Simulation summary

Compound; Space group; Theory; Bulk modulus B0 [GPa]; expt.
monoclinic Fe2CoNi8; C2/m; r²SCAN; 212; -
AgIn5Se4S4; P-42m; r²SCAN+rVV10; 34; -
tetragonal ScZn2Ga; P4/mmm; r²SCAN; 87; -
orthorhombic TiNiB3; Cmcm; r²SCAN; 260; -
monoclinic LiGeTaO5; P2_1/c; r²SCAN; 116; -
monoclinic Ir2Cu3Zn4; C2/m; r²SCAN; 174; -
tetragonal LaInAs; P4/nmm; r²SCAN+rVV10; 62; -
eta-Ti3N2; -; r²SCAN; 219; -
LaAgSnSe3; P21/m; r²SCAN+rVV10; 42; -
tetragonal VPd6Al; P4/mmm; r²SCAN; 185; -
triclinic ZnFeO3; P-1; r²SCAN+U; 168; -
CaCuO2; Cmmm; r²SCAN; 128; CaCuO2 (P4/mmm): bulk modulus 96 GPa
Sc; R-3m; r²SCAN; 56; Sc (α, hcp, P63/mmc): bulk modulus 56.7 GPa (300 K)
CaAg5F8; I-4; r²SCAN; 58; -
imiterite (Ag2HgS2); P21/c; r²SCAN; 60; -
orthorhombic BaMgSn; Pnma; r²SCAN; 34; -
tetragonal Ti3CoRh2; P4/mmm; r²SCAN; 191; -
hexagonal RbCoCl3; P6_3/mmc; r²SCAN+U+rVV10; 24; -
cubic HfRuIrGa; F-43m; r²SCAN; 232; -
orthorhombic Ba2BiFeSe5; Pnma; r²SCAN+rVV10; 33; -
Fe3Te4; R-3; r²SCAN; 35; -
monoclinic Pd4AuB; C2/c; r²SCAN; 171; -
orthorhombic SrMg5Ni2; Immm; r²SCAN; 44; -
orthorhombic Ba2Sn; Pnma; r²SCAN; 22; -